Q: What does SevenNet-l3i5 (machine-learned potential) give for an ultrathin sheet of TaS2?
A: The in-plane ⟨Y_2D⟩ is 62.81 N/m.

Task: estimate the DFT-LDA result for As2PCl in P3m1.
Answer: formation energy per atom -0.1 eV per atom

Q: What does GGA-PBEsol give for In2GaP3 in Imm2 (+1.12% shear strain between [010] and [100])?
A: The strain energy E_s is 0.230 meV/atom and the shear stress is 0.276 GPa.

Task: estimate the GGA-PBEsol result for Mn2BaAs2 in I4/mmm (+0.5% biaxial strain in the (001) plane).
Answer: a-axis lattice constant 4.030 Å, c-axis lattice parameter 12.96 Å, density 6.265 g/cm³, average nearest-neighbor distance ⟨d_NN⟩ 2.641 Å, distance from manganese to the closest atom in its first coordination shell 2.453 Å and largest Mn–ligand distance in the first coordination shell 2.453 Å
Experiment gives unstrained Mn2BaAs2 (tetragonal ThCr2Si2-type, I4/mmm) a = 4.169, c = 13.473 Å (single crystal, 293 K, single-crystal x-ray diffraction).

Task: estimate the GGA-PBE result for SnPd2Ag in F-43m (on the lattice of AgCu2Sn).
Answer: theoretical band gap 0.0 eV

Q: What does r²SCAN give for bcc Fe?
A: The N(E) within ~0.2 eV of E_F is 0.720 states/eV per atom, the ⟨v_F⟩ is 4.462 10⁵ m/s, the spin polarization near the Fermi level is -66.52 % and the highest spin moment of any atom is 2.668 μB.
Measurements on it find an ordered moment of 2.22 μB (bcc, for Fe, polarised neutron diffraction).

Q: What does HSE06@PBE give for GaIn3Se2S2 in P3m1 (+1.5% biaxial strain in the (0001) plane)?
A: The theoretical smallest valence-to-conduction band gap at the same k-point is 0.581 eV.

Task: estimate the MACE-MPA-0 (machine-learned potential) result for FeMnC2O6 in R-3.
Answer: mean atomic volume 11 Å^3/atom